First-principles data

When Bi2Ga4O9 (Pbam) is measured, the band gap is 2.75 eV (powder). When Bi2Ga4O9 in Pbam is calculated with r²SCAN+rVV10, the calculated band gap is 3.34 eV.

When tetragonal Ba2 S4 Zr1 in I4/mmm (lattice parameters and atomic positions from r2SCAN+rVV10) is calculated with LC-ωPBE, the calculated band gap is 5.98 eV.